Ti2CN in P4/mmm, v_Ti (q = 0) center (next to 2 C and 4 N), 32-atom supercell by PBEsol => DOS within ~0.4 eV of E_F 0.247 states/eV per atom
delta-GaSe, 2D sheet, thickness of 3 layers by HSE06@PBE => calculated direct band gap 1.973 eV [experiment: GaSe (P63mc): band gap = 3.5 eV (film, 1 layer, 77 K, scanning tunnelling spectroscopy)]
NiH in Fm-3m by WC => DOS within ~0.2 eV of E_F 0.418 states/eV per atom, mean Fermi speed 4.122 10⁵ m/s
3R-MoS2 in R3m, sheet, 2 layers by LDA (remark: doubtful) => conduction-band effective mass 0.76 mₑ
C11b NbSi2, (100) surface plane, 4.9 Å slab by PBE (remark: doubtful) => DOS within ~0.2 eV of E_F 0.600 states/eV per atom
Cs2O in R-3m, (11-20) surface plane, 10.6 Å slab by PBEsol => calculated E_g 0.6 eV [experiment: Cs2O (R-3m): band gap = 2.0 eV (n-type)]
KPb2 in Fd-3m by r²SCAN => V/N 36 Å³/atom [experiment: KPb2 (P63/mmc): volume = 34.44 Å³/atom (diffraction)]
SnGeSb2Se2Te3 in Cm, (010) surface, 5.9 Å film by rev-vdW-DF2 (remark: doubtful: it includes the strain energy of another functional's geometry) => surface formation energy 0.2 J/m²